Calculations on the (0001) Co3GaPb2 surface [P6/mmm] with r²SCAN yield a workfunction of 4.28 eV.
With r²SCAN, we obtain for the (10-10) surface of Er3GeN2 [P63/mmc] a workfunction of 2.67 eV.
With r2SCAN+rVV10, we obtain for the (210) FeB-type YPt surface a workfunction of 3.47 eV.
With r2SCAN+rVV10, we obtain for the (112) Sc5Ga3 surface [I4/mcm] a workfunction of 3.16 eV.
Calculations on the (10-11) Ti2MnFe3 surface [P63/mmc] with r²SCAN yield a workfunction of 3.51 eV.
With r²SCAN, we obtain for the (10-11) HfTi2 surface [P6/mmm] a workfunction of 3.93 eV.
Calculations on the (10-10) CuSb surface [P63/mmc] with PBEsol yield a workfunction of 4.43 eV.
Calculations on the (110) SrPdGe3 surface [I4mm] with r²SCAN yield a workfunction of 3.88 eV.
Measurements on Sr (Fm-3m) find a work function of 2.59 eV (experimental value quoted from Michaelson's 1977 compilation). Calculations on the (110) face of Sr (strontium) [Fm-3m] with vdW-DF3-opt2 yield a workfunction of 2.76 eV.
With r²SCAN, we obtain for the (10-1) NiGeP surface [P21/c] (no spin) a workfunction of 4.90 eV.
Calculations on the (012) surface of Sr3Mg2In9 [Immm] with r²SCAN yield a workfunction of 3.46 eV.
Calculations on the (0001) Nb5S8 surface [P312] with r2SCAN+rVV10 yield a workfunction of 6.18 eV.
With r2SCAN+rVV10, we obtain for the (110) ZnMo8O10 surface [I41md] a workfunction of 4.03 eV.
With r²SCAN, we obtain for the (111) Ta4NbGe3 surface [I4/mcm] a workfunction of 4.27 eV.
Calculations on the (101) In6Te7 surface [P21/m] with r2SCAN+rVV10 yield a workfunction of 4.99 eV.
Calculations on the (11-20) LaPd2Al3 surface [P6/mmm] with r²SCAN yield a workfunction of 3.89 eV.
With r²SCAN, we obtain for the (110) YNiBC surface [P4/nmm] (no spin) a workfunction of 3.47 eV.
Calculations on the (111) surface of La2CoIrO6 [P21/c] with r²SCAN yield a workfunction of 4.54 eV.
Calculations on the (100) CsKSnBi surface [Pbcm] with r2SCAN+rVV10 yield a workfunction of 1.58 eV.
With PBEsol, we obtain for the (2-1-11) Sc6O surface [P-31m] a workfunction of 3.36 eV.
With r²SCAN, we obtain for the (111) surface of Mg2Cu [Fddd] a workfunction of 3.59 eV.
Calculations on the (210) La2Au surface [Pnma] with r²SCAN yield a workfunction of 2.93 eV.
With r²SCAN, we obtain for the (001) ScNiRu surface [Imma] (no spin) a workfunction of 3.81 eV.
Calculations on the (100) Hf2CoAs surface [P21/m] with r²SCAN yield a workfunction of 4.22 eV.
With r²SCAN, we obtain for the (170) surface of Tb2Zn2Ga3 [Cmcm] a workfunction of 3.91 eV.
Calculations on the (210) surface of MgGaAl [Pnma] with r²SCAN yield a workfunction of 3.98 eV.
With r²SCAN, we obtain for the (110) MgNi27Si26 surface [Pm-3m] (no spin) a workfunction of 4.76 eV.
Calculations on the (010) surface of TaBe [Cmcm] with PBEsol yield a workfunction of 3.71 eV.
With r²SCAN, we obtain for the (111) Sc2Cu2In surface [P4/mbm] a workfunction of 3.57 eV.
With r²SCAN, we obtain for the (010) face of Ta2Si (ditantalum silicide) [Fddd] a workfunction of 4.02 eV.
Calculations on the (121) surface of TiAg3 [Pmmn] with r²SCAN yield a workfunction of 4.12 eV.
With r²SCAN, we obtain for the (101) ZrPdSn surface [Pnma] a workfunction of 4.04 eV.